{"formula": "TaNb2CN2", "sg": "Immm", "case": "-1.5% biaxial strain in the (001) plane", "xc": "MACE-MPA-0 (machine-learned potential)", "average volume per atom [Å³/atom]": 11}
{"formula": "Cd", "sg": "Fm-3m", "xc": "r²SCAN", "average volume per atom [Å³/atom]": 21, "experimental value": "Cd (P63/mmc): volume 21.59 Å³/atom (diffraction)"}
{"formula": "LiBiSn2O6 (lithium bismuth tin oxide)", "sg": "R3", "xc": "GGA-PBEsol", "average volume per atom [Å³/atom]": 13}
{"formula": "3R-copper indium oxide", "xc": "PW91", "average volume per atom [Å³/atom]": 14, "experimental value": "volume 13.60 Å³/atom (diffraction)"}
{"formula": "Zr-Pd-Au-Zn compound ZrPd4AuZn2", "sg": "R-3m", "case": "at 2.5 GPa", "xc": "SevenNet-l3i5 (machine-learned potential)", "average volume per atom [Å³/atom]": 16}
{"formula": "CdZnS2 (cadmium zinc sulfide)", "sg": "P3m1", "xc": "MACE-MPA-0+D3(BJ) (machine-learned potential)", "average volume per atom [Å³/atom]": 22}
{"formula": "Mg3SSe2", "sg": "I-4m2", "xc": "r²SCAN", "average volume per atom [Å³/atom]": 25}
{"formula": "Pb2HfZrO6", "sg": "I4mm", "xc": "SevenNet-0 (machine-learned potential)", "average volume per atom [Å³/atom]": 15}
{"formula": "Pt-Ni-Cu compound Pt2NiCu9", "sg": "P4/mmm", "xc": "r²SCAN", "average volume per atom [Å³/atom]": 12}
{"formula": "TbNi2B2C", "sg": "I4/mmm", "xc": "GGA-PBEsol", "average volume per atom [Å³/atom]": 11, "experimental value": "volume 10.96 Å³/atom (diffraction)"}
{"formula": "zinc germanium nitride", "sg": "P3m1", "xc": "PET-MAD-S 1.6+D3(BJ) (machine-learned potential)", "average volume per atom [Å³/atom]": 11, "experimental value": "ZnGeN2 (Pna21): volume 11.40 Å³/atom (diffraction)"}
{"formula": "HfPtP2Cl2", "sg": "P2/m", "xc": "r²SCAN", "average volume per atom [Å³/atom]": 21}
{"formula": "Cu3In4", "sg": "I4/mmm", "case": "+1.5% biaxial strain in the (100) plane", "xc": "PET-OMat-S (machine-learned potential)", "average volume per atom [Å³/atom]": 20}
{"formula": "Na2CoVF7 (sodium cobalt vanadium fluoride)", "sg": "C2/m", "xc": "PBE+U", "average volume per atom [Å³/atom]": 13, "experimental value": "Na2CoVF7 (C2/c): volume 12.95 Å³/atom (diffraction)"}
{"formula": "HfO2", "sg": "P3121", "xc": "AM05+U", "average volume per atom [Å³/atom]": 24, "experimental value": "HfO2 (P21/c): volume 11.53 Å³/atom (diffraction)"}
{"formula": "CdAl2SnO6 (cadmium aluminum tin oxide)", "sg": "P-6m2", "xc": "r²SCAN", "average volume per atom [Å³/atom]": 12}
{"formula": "Lu5Ni2In4", "sg": "Pbam", "xc": "GGA-PBE", "average volume per atom [Å³/atom]": 22}
{"formula": "GdHgAl", "sg": "P63/mmc", "xc": "MACE-MPA-0 (machine-learned potential)", "average volume per atom [Å³/atom]": 23}
{"formula": "W", "sg": "Im-3m", "xc": "r²SCAN", "average volume per atom [Å³/atom]": 16, "experimental value": "volume 15.85 Å³/atom (diffraction)"}
{"formula": "CSi7", "sg": "Pm", "xc": "PET-OMat-S (machine-learned potential)", "average volume per atom [Å³/atom]": 17}
{"formula": "TaCr2CN2", "sg": "Amm2", "xc": "r²SCAN", "average volume per atom [Å³/atom]": 9}
{"formula": "Mo-Nb-Re compound MoNbRe2", "sg": "C2/m", "xc": "r²SCAN", "average volume per atom [Å³/atom]": 16}
{"formula": "CuIn2SnO6", "sg": "P-6m2", "xc": "MACE-MPA-0 (machine-learned potential)", "average volume per atom [Å³/atom]": 13}
{"formula": "TaPb2CGe2", "sg": "P3m1", "case": "at 0.5 GPa", "xc": "PET-MAD-S 1.6 (machine-learned potential)", "average volume per atom [Å³/atom]": 22}